| Formula | Symmetry | Case | observed | Method | Ionization potential (IP) [eV] |
|---|---|---|---|---|---|
| SrCa4Se5 | C2/m | (010) surface plane, terminated by SrCa4Se5 over SrCa4Se5, from the bulk band edges | - | r2SCAN+rVV10 | 5.02 |
| antimony(III) selenide | R-3c | (01-12) surface plane, terminated by Se over Sb, from the bulk band edges | Sb2Se3 (orthorhombic, Pbnm setting, Pnma): ionisation energy = 5.13 eV ((100) face, XPS valence band edge and secondary electron cut-off) | hybrid DFT (HSE06) | 4.59 |
| CuMg4O5 | C2/m | (60-1) surface plane, terminated by CuMg4O5 over CuMg4O5, from the bulk band edges | - | DFT (r2SCAN) | 4.09 |
| Sr5Zr3F22 | P21212 | (011) surface plane, terminated by 2 F over F and F, from the bulk band edges | - | hybrid DFT (HSE06) | 9.97 |
| AcCl3 | P63/m | (11-20) surface, ending in Cl over Cl, from the bulk band edges | - | r2SCAN+rVV10 | 8.15 |
| Zn2InPN4 | Pmn21 | (120) surface plane, terminated by Zn over N, In (out of InN), N (out of InN) and ZnPN2, from the bulk band edges | - | DFT (r2SCAN) | 5.10 |
| BiSbTe3 | P21/m | (10-1) surface, ending in Te over Te and Sb, from the bulk band edges | - | hybrid DFT (HSE06) | 5.13 |
| PdSiS3 | C2/m | (20-1) surface plane, terminated by S over Pd, from the bulk band edges | - | hybrid DFT (HSE06) | 6.71 |